Computed values

Compound	Space group	System	Method	Remark	Result	measured
Sc3Hf2TaCo6	Cmmm, orthorhombic	keeping the Sc3Hf2TaIr6 lattice	r2SCAN	-	density of states within about 0.4 eV of the Fermi level 0.446 states/eV per atom; spin polarisation near the Fermi level 45.26 %; shear modulus (Hill average) 63.81 GPa; Young's modulus (Hill average) 155.1 GPa; largest spin moment on one atom 1.382 μB; Poisson's ratio (Hill average) 0.215	-
Sn4S4SeTe3	P3m1, trigonal	under biaxial strain of -1% in the (0001) plane	r2SCAN+D3(BJ)	-	density of states within about 0.4 eV of the Fermi level 0.257 states/eV per atom; energy relative to the unstrained cell 1.899 meV/atom; mean in-plane stress, positive in tension -1.087 GPa	-
Ti2NbCu12	I4/m	-	r2SCAN	-	density of states within about 0.4 eV of the Fermi level 0.544 states/eV per atom	-
L10 PtNi	P4/mmm, tetragonal	-	HSE06	-	density of states within about 0.4 eV of the Fermi level 0.340 states/eV per atom; spin polarisation near the Fermi level -38.70 %; largest spin moment on one atom 1.223 μB	Ni0.5Pt0.5 (alloy, Fm-3m): ordered moment 0.28 μB (for Ni, magnetic diffuse neutron scattering)
Ni7AuSn8	P-3m1, trigonal	-	LDA	-	density of states within about 0.4 eV of the Fermi level 0.484 states/eV per atom	-
Nb4CoPtAl6	P-3m1, trigonal	-	LAK	-	density of states within about 0.4 eV of the Fermi level 0.534 states/eV per atom	-
CaTiSeO6	P-31m, trigonal	-	vdW-DF-cx+U	-	density of states within about 0.4 eV of the Fermi level 0.488 states/eV per atom; spin polarisation near the Fermi level -34.94 %; largest spin moment on one atom 0.174 μB	-
HfZr2NbS8	C222, orthorhombic	-	LDA	-	density of states within about 0.4 eV of the Fermi level 0.373 states/eV per atom	-
Ni8CuRhAl10	I4/mmm	+1.5% biaxial strain in the (001) plane	PBEsol	-	density of states within about 0.4 eV of the Fermi level 0.422 states/eV per atom; energy relative to the unstrained cell 2.885 meV/atom; mean in-plane stress, positive in tension 2.336 GPa	-
MgCu7S5Se3	P3m1	+1.5% biaxial strain in the (0001) plane, other dimensions held	HSE06	-	density of states within about 0.4 eV of the Fermi level 0.629 states/eV per atom	-
AuSnBi	P-43m, cubic	-	LDA	doubtful	density of states within about 0.4 eV of the Fermi level 0.517 states/eV per atom	-
Ta4MoRuC2N4	Cm, monoclinic	under biaxial strain of +0.5% in the (001) plane	PBEsol	-	density of states within about 0.4 eV of the Fermi level 0.436 states/eV per atom; energy relative to the unstrained cell 0.745 meV/atom; mean in-plane stress, positive in tension 2.317 GPa	-
TaPt4SSe9	P3m1, trigonal	-	optB88-vdW	-	density of states within about 0.4 eV of the Fermi level 0.241 states/eV per atom	-
Fe3Se4	Fd-3m, cubic	-	optB86b-vdW	not the ground state; doubtful: the result may owe much to the strain of another method's geometry	density of states within about 0.4 eV of the Fermi level 1.400 states/eV per atom; spin polarisation near the Fermi level -49.65 %; largest spin moment on one atom 2.494 μB	Fe3Se4 (monoclinic Cr3S4 type, C2/m): ordered moment 2.27 μB (powder, for Fe, 4.2 K, neutron diffraction)
Sc2TiN3	Cmcm, orthorhombic	-	HSE12s	-	density of states within about 0.4 eV of the Fermi level 0.184 states/eV per atom	-
NiPd	Pmma, orthorhombic	under an applied pressure of 9 GPa	PBEsol	-	density of states within about 0.4 eV of the Fermi level 1.597 states/eV per atom; spin polarisation near the Fermi level -57.59 %; largest spin moment on one atom 0.749 μB	-
Y8Te3	R-3m, rhombohedral	-	PBEsol	-	density of states within about 0.4 eV of the Fermi level 1.119 states/eV per atom	-
Au8AgSn2	C2/m	-1% uniaxial strain along [100]	SG4	-	density of states within about 0.4 eV of the Fermi level 0.295 states/eV per atom	-
CoAu2In	Pmmm, orthorhombic	-	HSE03	-	density of states within about 0.4 eV of the Fermi level 0.287 states/eV per atom; largest spin moment on one atom 1.969 μB	-
NiTi	P-3, trigonal	[0001], [1-100] shear strain component = +1.12%	HSE06	-	density of states within about 0.4 eV of the Fermi level 0.729 states/eV per atom	-
CdSn3Zn2O6	Cmm2	-	vdW-DF-cx	-	density of states within about 0.4 eV of the Fermi level 0.152 states/eV per atom	-
Nb2MoWS6Se2	P1	-2% biaxial strain in the (001) plane	r2SCAN+D3(BJ)	-	density of states within about 0.4 eV of the Fermi level 0.427 states/eV per atom; energy relative to the unstrained cell 7.306 meV/atom; mean in-plane stress, positive in tension -3.033 GPa	-
InBiSe2	Pm, monoclinic	-	PBEsol	-	density of states within about 0.4 eV of the Fermi level 0.394 states/eV per atom; energy relative to the R3m order with 40% unlike pairs 53.25 meV/atom	-
Al4Zr2C5	R-3m	+1.5% uniaxial strain along [1-100], other dimensions held	r2SCAN	-	density of states within about 0.4 eV of the Fermi level 0.151 states/eV per atom; energy relative to the unstrained cell 3.199 meV/atom; uniaxial stress, positive in tension 5.699 GPa	-
NbIrCuAl	P4/nmm, tetragonal	-	PBEsol	-	density of states within about 0.4 eV of the Fermi level 0.642 states/eV per atom; energy relative to the F-43m order 71.35 meV/atom	-
Au2GaSe3	Cc, monoclinic	keeping the Au2GaTe3 lattice	r2SCAN	-	density of states within about 0.4 eV of the Fermi level 0.509 states/eV per atom	-
Mn4GaAl3	Pmmm	spins alternating (100) planes	r2SCAN	-	density of states within about 0.4 eV of the Fermi level 0.426 states/eV per atom; largest spin moment on one atom 3.314 μB; energy relative to the ferromagnetic start -54.27 meV per Mn atom	-
Cr3PtAu4	P2/m, monoclinic	uniaxial strain ∥ [100]: +2.4%	r2SCAN	-	density of states within about 0.4 eV of the Fermi level 0.520 states/eV per atom; largest spin moment on one atom 3.834 μB; energy relative to the unstrained cell 3.897 meV/atom; uniaxial stress, positive in tension 3.342 GPa	-
Cr2OTeBr2	Pmmn, orthorhombic	under an applied pressure of 1 GPa	r2SCAN	-	density of states within about 0.4 eV of the Fermi level 0.362 states/eV per atom; spin polarisation near the Fermi level 80.94 %; largest spin moment on one atom 3.195 μB	-
NbW3S3Se5	P3m1, trigonal	under an applied pressure of 1 GPa	rMGGAC	-	density of states within about 0.4 eV of the Fermi level 0.207 states/eV per atom	-
LaPdSb2	P4/nmm	on the lattice of UPdSb2	HSE06	-	density of states within about 0.4 eV of the Fermi level 0.455 states/eV per atom	-
Zn6GeO8	Fm-3m, cubic	under an applied pressure of 6 GPa	r2SCAN	-	density of states within about 0.4 eV of the Fermi level 0.196 states/eV per atom	-